First-principles data

Crystal, Space group, System, experiment, Method, Magnetization M [μB/atom]
L10 NiFe, P4/mmm, +3.38% shear strain between [100] and [001], "unstrained Fe0.5Ni0.5 (alloy, Fm-3m): saturation moment per atom = 1.69 μB (experimental value quoted from Swartzendruber et al.)", DFT-LDA, 1.53
ZrTiCo2, Fm-3m, -2.4% equibiaxial strain in (111), -, WC, 0.36
CrGa, Pm-3m, [111] axis strained uniaxially by -0.8%, -, GGA-PBEsol, 0.00
Cs2MnF2Br4, I4/mmm, on the lattice of Cs2MnF2Cl4, -, GGA-PBEsol, 0.33
TiCo7, Fm-3m, "-2.25% (001) biaxial strain, out-of-plane dimension fixed", -, DFT-LDA, 0.71
α-TeVO4, P21/c, +1% equibiaxial strain in (100), -, HSEsol, 0.17
Fe3CoPdNi, P4mm, -, -, PBEsol+SOC, 1.84
PtPd3Ni4, I4/mmm, -, -, PBEsol+SOC, 0.51